crystal, symmetry, expt., method, cell volume per atom [Å3/atom]
GdRh, #221, volume 20.27 Å³/atom (diffraction), PBE, 20.8